DFT (LDA) run on hexagonal YCo₃B₂ (space group P6/mmm) finished: μ_spin(Co) = 0.00 μ_B
r2SCAN0 run on thiospinel CuV₂S₄ finished: V/N = 18 Å^3/atom
DFT-PBE run on wurtzite ZnO (space group P63mc) finished: formation energy = -1.4 eV/atom; vs observed: formation enthalpy = -348.28 kJ/mol (zincite, 298 K)
DFT-PBEsol run on tetragonal GdC₂ (space group I4/mmm) (remark: in its own antiferromagnetic order) finished: magnetization M = 0.0 Bohr magnetons per atom
DFT (r2SCAN) run on tetragonal Ni₃P (space group I4̄) finished: lattice constant a = 8.867 Å, unit-cell parameter c = 4.328 Å; vs observed: a = 8.954, c = 4.386 Å (tI32)
MS2 run on zincblende AlAs finished: formation energy = -0.6 eV/atom; vs observed: formation enthalpy = -116.3 kJ/mol (cubic, 298 K)
AM05 run on LuFe2O4 (space group R-3m) finished: lattice constant a = 3.392 Å, unit-cell parameter c = 24.947 Å; vs observed: a = 3.437 Å ((1,1)-type)
hybrid DFT (HSE06) run on pyrite CoS₂ finished: V/N = 15 Å^3/atom; vs observed: volume = 14.16 Å³/atom (295 K, diffraction)
PBE0 run on scheelite-type PbWO₄ finished: static k value = 31; vs observed: static permittivity = 21.4 (ceramic, microwave frequency)
AM05 run on hcp Tc finished: V/N = 14 Å^3/atom; vs observed: volume = 14.30 Å³/atom (diffraction)
rVV10 run on L12 ZrRh₃ (space group Pm3̄m) finished: formation energy = -0.7 eV/atom
PBE0 run on OsSe2 (space group Pa-3) finished: calculated energy gap = 1.4 eV
r2SCAN+rVV10 run on zircon-type LuVO₄ finished: cohesive energy = 6.78 eV/atom
PBE0 run on matlockite-type BaClF (space group P4/nmm) finished: shear modulus (isotropic average) = 19.5 GPa, E_iso = 50.8 GPa, effective isotropic Poisson ratio = 0.305, C11 = 72.5 GPa, C12 = 23.2 GPa, C13 = 34.4 GPa; vs observed: C11 = 71.9 GPa (sound velocities), C12 = 28.2 GPa (sound velocities), C13 = 31.9 GPa (sound velocities)
optB88-vdW run on Ba3Sr2Ti5O15 (space group C2/m) finished: lattice constant a = 16.847 Å, unit cell dimension b = 5.621 Å, unit-cell parameter c = 6.884 Å, unit-cell angle β = 105.79 deg
DFT-PBEsol run on NaI (space group Fm-3m), on the r2SCAN+rVV10 structure (remark: on the structure from r²SCAN+rVV10, of the electrons alone, at long wavelengths) finished: real part of the refractive index = 1.87, birefringence magnitude = 0.000; vs observed: refractive index = 1.74 (at 1000 nm)